ZnCd2PbSe4 (space group P1, triclinic); PBEsol; atomic volume 25.8 Å³ per atom
SnZnAu2Sr (space group C2, monoclinic); PET-OMat-S (machine-learned potential); atomic volume 24.1 Å³ per atom
MoRbO3Cl (space group P21/m, monoclinic); MACE-MPA-0 (machine-learned potential); atomic volume 24.1 Å³ per atom
PtCr3 (space group Pm-3m, cubic); SevenNet-l3i5 (machine-learned potential); atomic volume 12.9 Å³ per atom; vs observed: PtCr3 (Pm-3n): volume 13.03 Å³/atom (diffraction)
W2TaS6 (space group Cm, monoclinic), -0.8% uniaxial deformation along [010]; r²SCAN+D3(BJ); atomic volume 18.2 Å³ per atom
Ga3InBP5 (space group R3m, rhombohedral), -1.5% (11-20) biaxial strain; PBEsol; atomic volume 19.0 Å³ per atom
Y3Ni2CuAl3 (space group P-62m); SevenNet-0 (machine-learned potential); atomic volume 18.4 Å³ per atom
AlSBr (space group P3m1); PET-OMAD-S+D3(BJ) (machine-learned potential); atomic volume 23.3 Å³ per atom